crystal, space group, functional, result, experiment
arsenic(III) selenide, P3̄1c, r2SCAN+rVV10, volume 24.3 Å³ per atom, As2Se3 (P21/c): volume = 25.62 Å³/atom (diffraction)
SiN2, Pa-3, r2SCAN, gap slope with pressure 19.6 meV/GPa; computed gap slope with log volume -6.89 eV; computed least direct gap slope with log volume -3.87 eV; hydrostatic bulk modulus 351 GPa, bulk modulus = 354 GPa
KReF6, R-3m, r2SCAN, quadrupole coupling size (Re) 1517 MHz; highest NQR line (Re) 425 MHz; field gradient Vzz (F) 10.0 ×10²¹ V/m²; field gradient's asymmetry (F) 0.38, -
Br6 Mn1 Zn2, Ibam, r2SCAN+U+rVV10, distance to the next valence band of its spin 0.02 eV, -
Cd1 Cs1 Er1 Te3, Cmcm, r2SCAN+rVV10, mean Bader basin volume (Cs) 39.2 Å³; mean Bader basin volume (Er) 17.1 Å³; mean Bader basin volume (Cd) 21.9 Å³; mean Bader basin volume (Te) 46.8 Å³, -
Ba2 Cu3 F14 Sr1, C2/c, r2SCAN, volume 13.6 Å³ per atom, -
Cu1 Ga3 Hf4, Pmm2, r2SCAN, states at the Fermi level per eV per atom of its element (Hf 5d) 1.07; states at the Fermi level per eV per atom of its element (Cu 3d) 0.24; states at the Fermi level per eV per atom of its element (Ga 4s) 0.010; states at the Fermi level per eV per atom of its element (Ga 4p) 0.23, -
eakerite (Ca₂Al₂SnSi₆O₁₈(OH)₂·2H₂O), -, r2SCAN shifted to the HSE06 gap, refractive index at 589 nm (along b) 1.57; refractive index at 589 nm (at 23° from a) 1.57; refractive index at 589 nm (at 12° from c) 1.59, -